Calculated properties

rock-salt LiCl [Fm-3m], (110) surface, 14.3 Å film by PBE+D3 → calculated band gap 5.2 eV [expt.: bulk LiCl (Fm-3m): band gap 9.5 eV (approximate, exciton absorption not clearly separated, optical absorption)]
bismuth vanadium tetraoxide [#125] by HSE06+D3(BJ) → calculated band gap 2.3 eV
ordered PdCd0.5Hg1.5Al [#6] by DFT (PBEsol) → calculated band gap 0.0 eV
InGaAlAs3 [P3m1], (11-20) surface, 6.2 Å film by DFT (PBE) → calculated band gap 0.4 eV
BiCuSeO(100) surface [#129], 4.0 Å thick layer by DFT (PBEsol) → calculated band gap 0.4 eV [expt.: bulk BiCuSeO (tetragonal ZrCuSiAs type, P4/nmm): band gap 0.8 eV (powder, 300 K, UV-Vis diffuse reflectance)]
ordered Ga0.5Al0.5N [#156] by DFT (PBE) → calculated band gap 2.7 eV
GeSb2Se4 [#160] by rev-vdW-DF2 → calculated band gap 0.2 eV
aluminium nitride, (11-20) thin film, ≈8-Å-thick layer by DFT (PBEsol) → calculated band gap 2.7 eV
InPtZn [#74] by DFT (PBE) → calculated band gap 0.0 eV
monoclinic GaAlO3(100) surface, 17.5 Å thick layer by HSE06@PBE → calculated band gap 5.0 eV [expt.: GaAlO3 (alloy, R-3c): band gap 6.45 eV (film, XPS energy-loss onset)]
InGa2P2As(100) surface [#44], 8.1 Å thick layer by HSE06@PBE → calculated band gap 1.9 eV
ordered Hf0.5Ti0.5O2(100) surface [#119], 7.8 Å thick layer by hybrid DFT (HSE06) → calculated band gap 4.6 eV [expt.: Hf0.5Ti0.5O2 (orthorhombic, Pbcn): optical gap 3.42 eV (nanostructure, nanocrystalline sputtered film, allowed indirect transition, optical transmission)]
PtPdSe4(010) surface [#14], 11.6 Å thick layer by HSE03 (remark: doubtful: the step to a band edge, which was taken from another method's bands, may not hold here) → calculated band gap 0.0 eV
Föppl-structure dilithium peroxide by HSE06@PBE → calculated band gap 4.2 eV [expt.: optical gap 3.0 eV (powder, 295 K, UV/Vis diffuse reflectance)]
w-BN [P63mc] by DFT (PBEsol) → calculated band gap 5.0 eV [expt.: BN (hexagonal, P63/mmc): band gap 5.96 eV (indirect)]
HfZrO4 [I41/a], (110) surface, 5.4 Å film by DFT (PBE) → calculated band gap 2.9 eV
tetragonal silicon(IV) sulfide [#122] by r2SCANh → calculated band gap 4.3 eV
ordered In0.75Ga0.25Se0.75S0.25, 2D form by hybrid DFT (HSE06) → calculated band gap 2.6 eV
ZrO2, (010) film, about 10 Å thick, with S for the outermost O by HSE06@PBE → calculated band gap 3.6 eV
HfSnSe4 [I41/a], (001) surface, 10.3 Å film by DFT (PBEsol) → calculated band gap 0.0 eV
ordered Zr0.5Ti0.5Ta6 [#148] by DFT (PBEsol) → calculated band gap 0.0 eV
zinc-blende GaP [F-43m], (110) surface, 11.7 Å film by PBE0@PBE → calculated band gap 2.5 eV [expt.: GaP (F-43m): band gap 2.24 eV (p-type)]
InAlO3 [P63/mmc], (10-10) surface, 11.3 Å film by DFT (PBEsol) → calculated band gap 1.3 eV
ordered Mg0.5Zn0.5O [#156] by DFT-LDA → calculated band gap 1.6 eV [expt.: Mg0.5Zn0.5O (alloy, P63mc): band gap 4.5 eV (film)]